PBEsol predicts that ordered K0.5Na0.5SbO2 [C2] has a V/N of 17.8 A^3/atom. MACE-MPA-0 (machine-learned potential) gives Mn2B [I4/mcm] (+2% (100) biaxial strain) a V/N of 9.1 A^3/atom. As measured, unstrained Mn2B (I4/mcm) has a volume of 9.29 Å³/atom (diffraction). r2SCAN gives VTaP2 [P-3m1] a V/N of 14.6 A^3/atom. LDA predicts that YScCdAg [F-43m] has a V/N of 21.3 A^3/atom. WC predicts that MoAs [P63/mmc] has a V/N of 16.2 A^3/atom. r²SCAN+rVV10 gives CuIrS2 [P21/m] a V/N of 18.1 A^3/atom. HSE06 gives Nb2VAl3 [C2/m] a V/N of 15.7 A^3/atom. HISS predicts that Ta8Pd [I4/mmm] has a V/N of 17.6 A^3/atom. Stillinger-Weber (force field) predicts that ordered ZnS0.375Se0.625 [R3m] has a V/N of 21.7 A^3/atom. r2SCAN gives LaTaO4 [P2/c] a V/N of 13.8 A^3/atom. In the lab, LaTaO4 (Cmc21) shows a volume of 13.70 Å³/atom (diffraction). PET-MAD-S 1.6 (machine-learned potential) predicts that Ba2ZnCd3Ge4 [C222] has a V/N of 24.2 A^3/atom. rVV10 gives Ge2F2IBr [Cc] a V/N of 24.1 A^3/atom. LDA predicts that HP1-SiS2 has a V/N of 21.5 A^3/atom. Measurements on SiS2 (I-42d) find a volume of 21.34 Å³/atom (diffraction). PBEsol predicts that Mg3CdHg2S6 [C2/m] has a V/N of 23.9 A^3/atom. HSE06 predicts that A15 Ta3Au [Pm-3n] (+0.5% axial strain in the [001] direction) has a V/N of 17.8 A^3/atom. In experiments on unstrained Ta3Au (Pm-3n), the volume is 17.78 Å³/atom (diffraction). MACE-MPA-0+D3(BJ) (machine-learned potential) gives As2Se3 [P-3m1] a V/N of 23.1 A^3/atom. Experiment gives As2Se3 (P21/c) a volume of 25.93 Å³/atom (diffraction). MACE-MPA-0 (machine-learned potential) predicts that Ba4ZnO5 [I4] has a V/N of 20.0 A^3/atom. PBEsol+D3(BJ) predicts that In4GeSb2Se [I-42m] has a V/N of 31.5 A^3/atom. HSE06 gives Ti4CN [Cmmm] a V/N of 12.5 A^3/atom. r2SCAN predicts that ordered Cs0.5KRb0.5AuP [Pm] has a V/N of 30.9 A^3/atom. PBEsol predicts that stannite-type Cu2HgSnTe4 has a V/N of 29.5 A^3/atom. GFN1-xTB (tight binding) predicts that wurtzite BP (+0.8% axial strain in the [0001] direction) has a V/N of 12.1 A^3/atom. Experimentally, unstrained BP (F-43m) has a volume of 11.68 Å³/atom (diffraction). r²SCAN+rVV10 gives Sc2Ni2Si [Immm] a V/N of 15.1 A^3/atom. PBEsol predicts that Mg2WCu3 [P4/mmm] has a V/N of 14.2 A^3/atom.